First-principles data

| compound | symmetry | system | functional | remark | result | experiment |
|---|---|---|---|---|---|---|
| tetragonal TbBi2O4Br | #123 | - | r2SCAN+rVV10 | - | density 8.69 g/cm³; energy above competing phases -87 meV/atom | - |
| tetragonal CsMnP | #129 | transition: Néel | r2SCAN linear response, mean field | - | mean-field Néel temperature by linear response 1106 K | - |
| NH4Se2Br3 | C2 | - | r2SCAN+D4 | - | theoretical least direct gap 1.88 eV | - |
| orthorhombic Li2SnSe3 | #44 | - | DD-RSH-CAM with spin-orbit coupling | - | theoretical band gap 2.55 eV | - |
| monoclinic LuB3O6 | #4 | - | r²SCAN | - | magnetic moment 0.00 μB per atom | - |
| tetragonal CuFeBr4 | #112 | - | r2SCAN+rVV10 | - | density 4.30 g/cm³; energy above competing phases -32 meV/atom; cohesive energy 3.09 eV/atom | - |
| beta-SrCN2 | #166 | - | PBE | - | bulk modulus 57 GPa | - |
| trigonal SrCa5P4 | #164 | - | LAK | - | energy above competing phases 9 meV/atom | - |
| tetragonal Mn3Pt5Zn2 | #83 | - | r²SCAN | - | density 14.55 g/cm³; energy above competing phases 6 meV/atom; cohesive energy 4.81 eV/atom; states at Fermi level 0.22 per eV per atom | - |
| monoclinic Cu(OH)Cl | #4 | - | r2SCAN+rVV10 | - | formation energy -0.88 eV per atom | - |
| K3CoF6 | C2/c | - | r2SCAN+U | - | volume 15.4 Å³ per atom | - |
| rhombohedral V3AsCl3 | #166 | - | r²SCAN | - | formation energy -1.05 eV per atom | - |
| rhombohedral FeGaF6 | #148 | - | r²SCAN | - | volume 12.1 Å³ per atom | - |
| monoclinic Li2MnCl4 | #12 | - | HSE06 | - | narrowing of the HSE06 gap on aligning the spins 0.68 eV; HSE06 gap with parallel spins 4.66 eV | - |
| Li4Nb2O5 | Pmm2 | - | r²SCAN | - | formation energy -2.33 eV per atom | - |
| Li5BC2 | R-3m | - | HSE06 | - | theoretical band gap 1.65 eV | - |
| hexagonal LiNbS2 | #194 | - | HSE06+D3 | - | volume 14.6 Å³ per atom | volume = 15.49 Å³/atom (diffraction) |
| orthorhombic AgFeSe2 | #33 | - | r2SCAN+rVV10 | - | largest atomic moment 3.42 μB; magnetisation 0.00 T; lead of parallel spins over the best other order -466 meV per magnetic atom | - |
| monoclinic KCeGeSe4 | #4 | - | r²SCAN | - | density 4.45 g/cm³; energy above competing phases -33 meV/atom; cohesive energy 4.04 eV/atom | KCeGeSe4 (monoclinic): density = 4.57 g/cm³ (calculated from X-ray cell) |
| hexagonal ZrZn3 | #194 | - | r²SCAN | - | magnetic moment 0.00 μB per atom | - |
| rhombohedral RbCrO2 | #166 | - | r²SCAN | - | density 5.42 g/cm³; energy above competing phases 44 meV/atom; cohesive energy 4.50 eV/atom | - |
| hexagonal Mn3Cu3GeAs2 | #189 | - | PBE | - | volume 14.5 Å³ per atom | - |
| rhombohedral CsCd3ScS5 | #160 | - | r²SCAN | - | formation energy -1.25 eV per atom | - |
| orthorhombic LiCo5 | #65 | - | r²SCAN | - | magnetic moment 1.55 μB per atom | - |
| KCuMnS2 | Imma | - | PBE | - | largest atomic moment 3.30 μB; magnetisation 0.00 T; lead of parallel spins over the best other order -547 meV per magnetic atom | - |
| trigonal LiCaCuF6 | #163 | - | r²SCAN | the magnetic order is undecided | largest atomic moment 1.23 μB; magnetisation 0.22 T; lead of parallel spins over the best other order 0.0 meV per magnetic atom | - |
| triclinic Rb3NiO2(TeO3) | #2 | - | r²SCAN | - | magnetic moment 0.10 μB per atom | - |
| ordered chalcopyrite ZnSnP2 | - | - | HSEsol | - | theoretical band gap 1.74 eV | band gap = 1.66 eV (298 K, direct) |
| PON | Pca21 | - | HSE06 | - | theoretical band gap 6.09 eV | - |
| TlAgHgTeSe | Pnma | - | r²SCAN | - | magnetic moment 0.00 μB per atom | - |
| monoclinic Ag3AsCl6 | #11 | - | r²SCAN | - | volume 25.4 Å³ per atom | - |
| tetragonal AgCuIn2S4 | #82 | - | HSE06 | - | formation energy -0.59 eV per atom | - |